formula, space group, system, functional, result, lab value
hcp titanium, -, -, PBEsol, "direction-averaged Drude plasma frequency 3.949 eV; in-plane Drude plasma frequency 3.913 eV; c-axis unscreened plasma energy 4.019 eV; product of resistivity and electron mean free path, averaged over directions 11.34 10⁻¹⁶ Ω m²; basal-plane resistivity scaling figure of merit (ρ0λ) 12.35 10⁻¹⁶ Ω m²; ρλ along the c-axis 9.743 10⁻¹⁶ Ω m²", plasma energy 2.52 eV (Drude fit by eye to infrared optical constants)
AgPt, "P4/mmm, #123", (1+1) SL, MS2, "direction-averaged Drude plasma frequency 6.947 eV; in-plane Drude plasma frequency 7.679 eV; c-axis unscreened plasma energy 5.181 eV; product of resistivity and electron mean free path, averaged over directions 8.260 10⁻¹⁶ Ω m²; basal-plane resistivity scaling figure of merit (ρ0λ) 6.724 10⁻¹⁶ Ω m²; ρλ along the c-axis 15.21 10⁻¹⁶ Ω m²", -
Ir (iridium), -, -, rSCAN, "direction-averaged Drude plasma frequency 10.68 eV; product of resistivity and electron mean free path, averaged over directions 3.736 10⁻¹⁶ Ω m²", "Ir (Fm-3m): product of resistivity and mean free path 3.8 10⁻¹⁶ Ω m² (film, 295 K, by Fuchs' model, Fuchs-Sondheimer fit of resistivity against thickness)"
L10 PdPt, -, (1+1) SL, MS2, "direction-averaged Drude plasma frequency 7.858 eV; in-plane Drude plasma frequency 7.922 eV; c-axis unscreened plasma energy 7.729 eV; product of resistivity and electron mean free path, averaged over directions 4.314 10⁻¹⁶ Ω m²; basal-plane resistivity scaling figure of merit (ρ0λ) 4.316 10⁻¹⁶ Ω m²; ρλ along the c-axis 4.311 10⁻¹⁶ Ω m²", -
AuPt, "P4/mmm, #123", (1+1) SL, PBE, "direction-averaged Drude plasma frequency 6.715 eV; in-plane Drude plasma frequency 6.933 eV; c-axis unscreened plasma energy 6.257 eV; product of resistivity and electron mean free path, averaged over directions 7.812 10⁻¹⁶ Ω m²; basal-plane resistivity scaling figure of merit (ρ0λ) 7.173 10⁻¹⁶ Ω m²; ρλ along the c-axis 9.503 10⁻¹⁶ Ω m²", -
Pt (platinum), -, -, r²SCAN, "direction-averaged Drude plasma frequency 8.813 eV; product of resistivity and electron mean free path, averaged over directions 3.609 10⁻¹⁶ Ω m²", plasma energy 5.1 eV
Pd (palladium), -, -, RPBE, "direction-averaged Drude plasma frequency 7.027 eV; product of resistivity and electron mean free path, averaged over directions 4.352 10⁻¹⁶ Ω m²", plasma energy 5.46 eV (Drude fit by eye to infrared optical constants)
B2 CuPd, -, (1+1) SL, vdW-DF-cx, "direction-averaged Drude plasma frequency 5.956 eV; product of resistivity and electron mean free path, averaged over directions 9.246 10⁻¹⁶ Ω m²", -
Ag (metallic silver), -, -, LDA, "direction-averaged Drude plasma frequency 9.206 eV; product of resistivity and electron mean free path, averaged over directions 8.355 10⁻¹⁶ Ω m²", plasma energy 9.01 eV (Drude fit by eye to infrared optical constants)